## Ag3Sn4 [I4/mmm]
r2SCAN results
V/N: 23 Å^3/atom

## Cu2InGaSe4 [I-4], +1% biaxial strain in the (001) plane
LDA results
V/N: 23 Å^3/atom

## hexagonal platinum boride PtB [P6_3/mmc]
PET-OMAD-S (machine-learned potential) results
V/N: 11 Å^3/atom
experiment: volume = 9.91 Å³/atom (diffraction)

## hexagonal tin silicide SnSi5 [P-6m2]
PBEsol results
V/N: 22 Å^3/atom

## TiWAl2 [Pmmm]
EAM (force field) results
V/N: 17 Å^3/atom

## tetragonal PbCd4S4Se [I-4m2]
LDA results
V/N: 26 Å^3/atom

## trigonal GeSiC2 [P3m1]
GFN1-xTB (tight binding) results
V/N: 12 Å^3/atom

## TiTaAl2 [Amm2], +2% biaxial strain in the (010) plane
PET-MAD-S 1.6 (machine-learned potential) results
V/N: 17 Å^3/atom

## trigonal lead cadmium zinc selenide PbCd2ZnSe4 [P3m1], at 1.5 GPa
PET-OMAD-S (machine-learned potential) results
V/N: 28 Å^3/atom

## Cs2HgS [Fm-3m]
PBEsol results
V/N: 35 Å^3/atom

## orthorhombic rubidium potassium cobalt oxide Rb2KCo2O4 [Fdd2]
PBE+U results
V/N: 17 Å^3/atom

## orthorhombic NbTi3C2Si2 [Pmm2]
PET-OMAD-S (machine-learned potential) results
V/N: 13 Å^3/atom

## orthorhombic Al3B5N8 [Imm2]
PBE+D3(BJ) results
V/N: 10 Å^3/atom

## trigonal cadmium mercury selenide Cd4HgSe5 [P3m1], +1.2% biaxial strain in the (0001) plane
r2SCAN results
V/N: 29 Å^3/atom

## trigonal ZrMoCN [P3m1]
LDA results
V/N: 11 Å^3/atom

## hexagonal CeNiGa intermetallic [P-62m]
PET-OMat-S (machine-learned potential) results
V/N: 18 Å^3/atom

## trigonal strontium lead titanium oxide Sr3PbTi2O9 [P-3m1]
LDA results
V/N: 12 Å^3/atom

## trigonal In6Sb5N [P31m]
r2SCAN results
V/N: 31 Å^3/atom

## trigonal GeSi5 [P3m1]
LDA results
V/N: 20 Å^3/atom

## hcp Mg [P6_3/mmc], started as hcp
PBEsol results
V/N: 23 Å^3/atom
experiment: volume = 23.79 Å³/atom (diffraction)

## monoclinic barium lanthanum silver sulfide Ba2LaAg5S6 [C2/m], -2.4% biaxial strain in the (001) plane
CHGNet 0.3.0 (machine-learned potential) results
V/N: 24 Å^3/atom
experiment: unstrained Ba2LaAg5S6 (C2/m): volume = 23.47 Å³/atom (diffraction)

## YGa3B3 [R3m]
PBEsol results
V/N: 17 Å^3/atom

## monoclinic Sn3Ge3N8 [Pm], -1.5% biaxial strain in the (001) plane
PET-OMat-S (machine-learned potential) results
V/N: 14 Å^3/atom

## orthorhombic cadmium zinc selenide CdZn3Se4 [Pmm2]
PBE results
V/N: 25 Å^3/atom